## hexagonal Ti2AlN in P63/mmc, no. 194, point defect Co_{Ti}, 1 of 16 replaced
LDA results
remark: doubtful: it includes the strain energy of another functional's geometry
energy of substitution: 2.79 eV

## CdHg4Zn3Te8 in Cm, Au substituting for Hg (site 1 of 4), 1 in 12
r²SCAN+rVV10 results
remark: doubtful: it includes the strain energy of another functional's geometry
energy of substitution: 0.64 eV

## tetragonal Hf5MoRu4 in P4/mmm, no. 123, (110) face, slab thickness = 6.8 Å
HSE06 results
electron work function: 4.40 eV

## SrAg2GaSi, (100)-oriented film, ≈9-Å-thick layer, indices in the ordered crystal's lattice basis
r²SCAN results
near-Fermi-level density of states (DOS, window half-width ≈ 0.2 eV): 0.339 states/eV per atom

## orthorhombic Mo3Rh5 in Amm2, no. 38, neutral point defect Vac_{Rh} (site 2 of 3), 32-atom supercell, Rh-rich conditions
r²SCAN results
formation energy: 2.74 eV

## Ti12Cu3Ni in I4/mmm
PBEsol results
near-Fermi-level density of states (DOS, window half-width ≈ 0.4 eV): 1.038 states/eV per atom
arithmetic mean of the Voigt and Reuss shear moduli: 54.18 GPa
E_VRH: 143.1 GPa
max. Γ phonon freq. (computed cell): 293.4 cm⁻¹
mixing energy relative to Ti3Cu and Ti3Ni in the P4/mmm structure: 5.708 meV atom⁻¹
ν_VRH: 0.320

## orthorhombic Li3NbO4 in Pmn21, no. 31, (110) face, slab thickness = 8.5 Å
r²SCAN results
E_vac − E_VBM: 6.65 eV

## LaCu2P2 in I4/mmm
PBEsol results
B0: 110 GPa

## Ni4ZnAl3 in P4/mmm, Ga substituting for Al (site 1 of 2), 1 in 12
HSEsol results
near-Fermi-level density of states (DOS, window half-width ≈ 0.4 eV): 0.317 states/eV per atom

## tetragonal Sc5Ag4Zn in P4/mmm, no. 123, (101) face, slab thickness = 9.9 Å
HSE06 results
calculated Eg: 0.00 eV

## tetragonal Pt2PdZn4 in I4/mmm, no. 139, point defect Ag_{Zn}, 1 of 16 replaced
HSE06 results
energy of substitution: 0.92 eV

## orthorhombic Au3Mg4 in Fmmm, no. 69
SCAN+rVV10 results
calculated Eg: 0.00 eV

## rhombohedral BaSrIrGa in R3m, no. 160, (11-20) face, slab thickness = 4.3 Å
HSEsol+SOC results
remark: doubtful
near-Fermi-level density of states (DOS, window half-width ≈ 0.2 eV): 0.559 states/eV per atom

## In3GaP4 in I212121, neutral In vacancy (site 2 of 3), 32-atom cell, from the pure elements
PBEsol results
formation energy: 4.08 eV

## orthorhombic Al5PAs4 in Imm2, no. 44
WC results
harmonic average of the effective mass of holes over crystal directions: 0.304 mₑ

## cubic In7Te in Fm-3m, no. 225, neutral point defect In_{Te}, 32-atom supercell
r²SCAN+SOC results
near-Fermi-level density of states (DOS, window half-width ≈ 0.4 eV): 0.422 states/eV per atom

## orthorhombic Ti5WGe2Si2 in Cmmm, no. 65, (100) face, slab thickness = 7.1 Å
PBEsol results
γ_surf: 1.97 J/m^2

## orthorhombic KFe2Se3 in Cmcm, no. 63, (110) face, slab thickness = 6.9 Å
PBEsol results
electron work function: 3.69 eV

## monoclinic InPS2Se2 in C2, no. 5, (100) face, slab thickness = 8.8 Å
HSE06 results
E_vac − E_VBM: 6.53 eV

## orthorhombic Hf3Se in Cmcm, no. 63, (110) face, slab thickness = 10.1 Å
N12 results
electron work function: 3.32 eV

## tetragonal Ba2InO3Br in P4/nmm, no. 129
r²SCAN results
atomic volume: 20.2 A^3/atom

## monoclinic Al2O3 in P21/c, no. 14, (001) face, slab thickness = 10.1 Å
r²SCAN+D3(BJ)-ATM results
calculated Eg: 3.23 eV
measured: bulk Al2O3 (R-3c): band gap 8.8 eV

## Pt5In, (010)-oriented film, ~8 Å thick ({110} of the parent cubic lattice), outermost Pt replaced by Au
HSE06 results
near-Fermi-level density of states (DOS, window half-width ≈ 0.2 eV): 0.462 states/eV per atom

## IrNiO4, (010)-oriented film, ~12 Å thick ({110} of the parent tetragonal lattice), outermost O replaced by C
HSE06 results
calculated Eg: 0.00 eV

## La2MnIr3 in R-3m, neutral Ir vacancy, 24-atom cell
optB86b-vdW results
near-Fermi-level density of states (DOS, window half-width ≈ 0.4 eV): 0.746 states/eV per atom
spin polarization near the Fermi level: -11.39 %
total spin magnetic moment of the cell: 11.68 Bohr magnetons
largest local spin magnetic moment μ_spin: 2.990 Bohr magnetons

## rhombohedral Al7P2As3Sb2 in R3m, no. 160, point defect Si_{P} (site 2 of 2), 1 of 8 replaced
r²SCAN results
a-axis lattice constant: 4.065 angstrom
c-axis lattice parameter: 70.41 angstrom
average bond length at the dopant site (4 nearest neighbors): 2.424 angstrom
relative change in volume per atom: 0.189 %

## orthorhombic Si2CSn in Fmm2, no. 42
PET-OMat-S (machine-learned potential) results
B0: 93 GPa

## monoclinic In7As5Sb2 in C2/m, no. 12, point defect Sn_{Sb}, 1 of 4 replaced
PBEsol results
energy of substitution: 0.10 eV

## cubic TaMnFeSn in F-43m, no. 216, (110) face, slab thickness = 12.9 Å
r²SCAN results
γ_surf: 1.27 J/m^2

## monoclinic Mo3Re2S10 in Cm, no. 8, isolated sheet, N = 2 layers
r²SCAN+D3(BJ) results
cleavage energy Ecl: 0.48 J/m^2

## Ir in P63/mmc
r²SCAN results
atomic volume: 14.2 A^3/atom
measured: Ir (Fm-3m): volume 14.15 Å³/atom (diffraction)

## orthorhombic Y2Se2Te in Immm, no. 71
PBEsol results
arithmetic mean of the Voigt and Reuss shear moduli: 22.52 GPa
E_VRH: 57.12 GPa
ν_VRH: 0.268
polycrystalline longitudinal sound velocity: 3.776 km/s
speed of sound (shear waves, polycrystal): 2.125 km/s
elastic Debye temperature θD: 224.4 K